When Heusler TaRu2Al is calculated with DFT (PBE), the longitudinal acoustic velocity (polycrystalline average) is 6.024 km/s, the polycrystalline transverse sound velocity is 3.394 km/s and the Debye temperature from elastic wave velocities is 458.0 K.

When SiO2 (silica) [P6_422, #181] is calculated with DFT (PBE) (remark: doubtful), the direction-averaged hole mass m_h (harmonic mean) is 3.014 m_e.

We ran PBE+D3(BJ) on Ga4 S2 Se1 Te1 [P3m1, #156] and found that its volume per atom is 24 A^3/atom.

When TeSe5 [C2] (-2.4% biaxial strain in the (001) plane) is calculated with PBE+D3(BJ), the strain energy is 4.163 meV per atom and the mean in-plane normal stress in the tension-positive convention is -0.924 GPa.

We ran r²SCAN+rVV10 on Mn6PtNiN2 [P4/mmm] (+2.4% biaxial strain in the (001) plane) and found that its volume per atom is 10 A^3/atom.

We ran PW91 on CoAl2 [I4/mmm] and found that its average DOS within approximately ±0.4 eV of the Fermi level is 0.557 states/eV per atom.

We ran r²SCAN+rVV10 on ZnO (zinc oxide) [P6_3/mmc, #194] and found that its calculated band-gap energy is 1.0 eV. Measurements on ZnO (phase not stated) find a band gap of 3.2 eV (probably optical gap).

We ran MACE-MPA-0+D3(BJ) (machine-learned potential) on Al1 Ga1 N2 [P3m1, #156] (biaxially strained by +2.4% in the (0001) plane) and found that its volume per atom is 11 A^3/atom.

We ran DFT (r2SCAN) on ScTaO4 (scandium tantalate) [Cmmm, #65] and found that its calculated minimum vertical band gap is 3.107 eV.

We ran DFT (PBE) on BaSrF4 [Pmn21] (+3.6% shear strain between [010] and [100]) and found that its calculated band-gap energy is 6.9 eV.

We ran DFT (PBEsol) on GeSi3 [Imm2] (+0.5% biaxial strain in the (010) plane) and found that its largest Ge–ligand distance in the first coordination shell is 2.450 Å and its lattice strain Δd/d_0 of the (010) planes is -0.171 %.

When AgCuS (silver copper sulfide) [Cmcm, #63] (biaxially strained by +1.5% in the (100) plane) is calculated with DFT (PBEsol), the largest Ag–ligand distance in the first coordination shell is 2.416 Å.

We ran DFT (PBE) on Sr2GaTaO6 (strontium gallium tantalate) [C2/m, #12] and found that its volume per atom is 13 A^3/atom. When Sr2GaTaO6 (I4/m) is measured, the volume is 12.27 Å³/atom (298 K, diffraction).

We ran DFT (r2SCAN) on Al1 As2 Ga2 P1 [P3m1, #156] (biaxially strained by -1.5% in the (11-20) plane) (remark: without LO-TO splitting) and found that its highest-frequency Γ mode without LO–TO splitting is 430 1/cm.

When Ba5 Mn2 O10 Sb1 [I4/mmm, #139] is calculated with DFT (r2SCAN), the total magnetic moment per atom is 0.4 μB per atom.

When Mn1 Na1 O3 Tl2 [P4_2/mnm, #136] is calculated with PBE+U, the unit-cell edge length a is 9.648 Å and the unit-cell edge length c is 5.667 Å.